Simulation summary

formula & space group & method & result & lab value \\
\hline
alpha-cristobalite gallium phosphate & - & r²SCAN shifted to the HSE06 gap & n(0) 1.55; electronic dielectric constant 2.41; 589 nm refractive index 1.56; birefringence Δn at long wavelengths 0.017; Δn at 589 nm 0.017; V-number 75 & GaPO4 (P3121): electronic permittivity = 2.57 (optical); GaPO4 (quartz type, P3121): refractive index = 1.603 (at 589 nm) \\
BaWF6 & C2/m & r²SCAN+U shifted to the HSE06 gap & n(0) 1.61; electronic dielectric constant 2.61; 589 nm refractive index 1.63; birefringence Δn at long wavelengths 0.049; Δn at 589 nm 0.053; threshold energy for direct absorption of 1 per micrometer 5.64 eV & - \\